GaIn₃Ag₃Au (space group Amm2) (-3% biaxial (010) strain at constant perpendicular cell length) was studied in PET-OMat-S (machine-learned potential), where its strain energy per atom equals 18.22 meV/atom and its mean in-plane stress σ∥ (positive = tensile) equals -5.205 GPa. A two-dimensional structure of MoS₃ was studied in PBEsol, where its theoretical bandgap energy equals 1.12 eV. FeLiP (space group P4/nmm) (under uniaxial strain of +1.5% in the [001] direction) was studied in PET-MAD-S 1.6 (machine-learned potential), where its lowest Γ-point phonon frequency excluding acoustic modes (imaginary reported as negative) equals 246.4 cm^-1. ordered MoSe₀.₇₅Te₁.₂₅ (space group P3m1) ([11̄00], [0001] shear strain component = +1.12%) was studied in LDA (remark: doubtful: the gap is so narrow that the bands may be crossed or inverted), where its theoretical Eg^dir equals 0.797 eV. TlGaSeTe (space group P4mm) was studied in PET-OMAD-S (machine-learned potential), where its volume equals 24.8 Å³/atom. As measured, InS (Pnnm) has a formation enthalpy of -33 kcal/mol, or -0.716 eV/atom (298 K). Within LDA, InS (space group R3m) (remark: doubtful: it includes the strain energy of another functional's geometry) is found to have a ΔEf of -0.60 eV per atom. GaInPAs (space group P3m1) was studied in optB88-vdW, where its volume equals 25.5 Å³/atom. Measurements on unstrained Mo3P (I-42m) find a volume of 14.46 Å³/atom (173 K, diffraction). Mo₃P (space group I4̄2m) (-3.6% (001) biaxial strain) was studied in PET-OMat-S (machine-learned potential), where its volume equals 14.2 Å³/atom. Within HSE06@PBE, InAlPSb (space group Pmm2) (-1.2% uniaxial strain along [001]) is found to have a theoretical Eg^dir of 0.899 eV. Within r2SCAN, CeSrO₃ (space group P3m1) (-4.5% biaxial (0001) strain at constant perpendicular cell length) is found to have a theoretical bandgap energy of 2.46 eV. Within PBEsol, 3C-SiC (space group F4̄3m) is found to have a relative energy E_rel vs. the P63mc (form 1) polymorph of 0.92 meV/atom. BiMn (space group P6₃/mmc) (4.5 GPa) was studied in PBEsol (remark: doubtful: the average over energy may be far from the value at the Fermi level itself, and can even change the other way), where its near-Fermi-level density of states (DOS, window half-width ≈ 0.2 eV) equals 0.601 states/eV per atom, its average electron speed at the Fermi level equals 4.826 10⁵ m/s and its degree of spin polarisation around EF equals -6.47 %. SnSSe (space group P63mc) was studied in PBE+D3(BJ), where its volume equals 24.2 Å³/atom. NbYO₄ (space group P2₁/c) was studied in revPBE (remark: doubtful: the differences between the cells may be largely numerical noise or rounding), where its mh* (harmonic average over directions) equals 5.138 m_e. In experiments on GaSb (F-43m), the Knoop hardness is 4.41 GPa, the longitudinal speed of sound is 4.3 km/s, the transverse speed of sound is 2.52 km/s and the Debye temperature is 265.5 K (sphalerite, from elastic constants, from elastic moduli, at 0 K). Within rev-vdW-DF2, zinc-blende GaSb (space group F-43m) is found to have a Vickers hardness predicted by an empirical model of 4.190 GPa, a longitudinal sound velocity vl (polycrystalline) of 3.891 km s⁻¹, a transverse acoustic velocity vT in polycrystalline form of 2.294 km s⁻¹ and a Debye temperature ΘD from the average sound velocity of 243.2 K. In experiments on TaRu (Pm-3m), a = 3.187 Å (diffraction). In experiments on TaRu (L1_0, P4/mmm), the density is 14.83 g/cm³. beta-TaRu was studied in PBE, where its crystal density equals 14.65 g/cm^3, its mean nearest-neighbor separation equals 2.749 Å, its a equals 3.174 Å and its average nearest-neighbor distance at the 8-coordinate Ta site equals 2.749 Å.